| Crystal | Space group | System | measured | Theory | Remark | Highest phonon wavenumber at q = 0 (without LO–TO splitting) [cm^-1] |
|---|---|---|---|---|---|---|
| K2CdF2I2 | P4/mmm | - | - | SevenNet-l3i5+D3(BJ) (machine-learned potential) | without LO-TO splitting | 279 |
| TiAlCu2 | P4mm | - | - | EAM (force field) | doubtful: it relaxed to a cell whose proportions differ from the given one's by over 8%; without LO-TO splitting | 278 |
| Al2Fe3Mo3 | No. 166 | - | - | MACE-MPA-0 (machine-learned potential) | without LO-TO splitting | 303 |
| N3PPt | No. 38 | - | - | PET-OMAD-S (machine-learned potential) | without LO-TO splitting | 1045 |
| Ga4AsPSb2 | Pm | - | - | PET-MAD-S 1.6 (machine-learned potential) | without LO-TO splitting | 340 |
| N4Si3 | No. 227 | on the lattice of Ge3N4 | unstrained N4Si3 (P63/m): highest zone-centre phonon = 1047 cm⁻¹ (Raman) | PBE | without LO-TO splitting | 707 |
| w-BN | P63mc | +3% uniaxial strain along [0001] | unstrained BN (hexagonal, AA' stacking, P63/mmc): highest zone-centre phonon = 1366 cm⁻¹ (Raman spectroscopy) | PBEsol | without LO-TO splitting | 1095 |
| LaScAl2O6 | I-42m | - | - | r2SCAN | without LO-TO splitting | 776 |
| zinc-blende BP | F-43m | +2.25% biaxial strain in the (001) plane, other dimensions held | unstrained BP (zinc blende, F-43m): highest zone-centre phonon = 794 cm⁻¹ (300 K, Raman scattering) | PBE | without LO-TO splitting | 767 |
| BaPb3 | No. 221 | - | - | SevenNet-0 (machine-learned potential) | without LO-TO splitting | 85 |
| TiWAl2 | Pmmm | - | - | PBEsol | without LO-TO splitting | 362 |
| CeOTe | F-43m | - | - | SevenNet-0 (machine-learned potential) | without LO-TO splitting | 194 |
| FH4P | No. 186 | - | - | PBE | without LO-TO splitting | 2173 |
| FePd6Pt | No. 123 | - | - | SevenNet-l3i5 (machine-learned potential) | without LO-TO splitting | 199 |
| AlN | No. 194 | - | AlN (F-43m): highest zone-centre phonon = 646 cm⁻¹ (film, infrared spectroscopic ellipsometry) | LDA | without LO-TO splitting | 892 |
| O4TiZr | No. 119 | +1.5% uniaxial strain along [001] | unstrained O4TiZr (alloy, Pbcn): highest zone-centre phonon = 799 cm⁻¹ (Raman spectroscopy) | PBE | without LO-TO splitting | 640 |
| GeNiSi | No. 216 | - | - | MACE-MPA-0 (machine-learned potential) | without LO-TO splitting | 252 |
| diamond-cubic Ge | No. 227 | - | highest zone-centre phonon = 300 cm⁻¹ (at room temperature, by Raman spectroscopy, on intrinsic Ge) | LAK | without LO-TO splitting | 296 |
| O3PdSr2 | No. 71 | -1% uniaxial strain along [001] | - | PBEsol | without LO-TO splitting | 642 |
| AlBPSb | No. 160 | - | - | PBEsol+D3(BJ) | without LO-TO splitting | 700 |
| N2NbTa | No. 156 | - | - | PET-MAD-S 1.6 (machine-learned potential) | without LO-TO splitting | 698 |
| hexagonal B2Hf | - | +3% uniaxial strain along [0001], other dimensions held | - | r2SCAN | without LO-TO splitting | 817 |
| Cd3MgO4 | No. 156 | - | - | PBEsol | without LO-TO splitting | 556 |
| MgPbO2 | P4/nmm | - | - | rev-vdW-DF2 | without LO-TO splitting | 637 |
| CdZnAsBr | R3m | - | - | PBEsol+D3 | without LO-TO splitting | 259 |
| Mg5O6Zn | No. 10 | -2.4% uniaxial strain along [001] | - | PBE | without LO-TO splitting | 623 |
| anti-NiAs-type NNb | - | +1.6% biaxial strain in the (0001) plane | - | r2SCAN | without LO-TO splitting | 648 |
| Bi2O2Se | I4/mmm | -4.5% uniaxial strain along [001] | - | PBE+D3(BJ) | without LO-TO splitting | 443 |
| Ca3Ru2O7 | I4/mmm | - | - | MACE-MPA-0 (machine-learned potential) | without LO-TO splitting | 677 |
| HfNb2O9Pb3 | No. 65 | - | - | SevenNet-0 (machine-learned potential) | without LO-TO splitting | 637 |
| As2Fe | No. 58 | - | - | PBEsol | without LO-TO splitting | 342 |
| Hf3S4Se2 | P-3m1 | +2% biaxial strain in the (0001) plane, other dimensions held | - | rev-vdW-DF2 | without LO-TO splitting | 311 |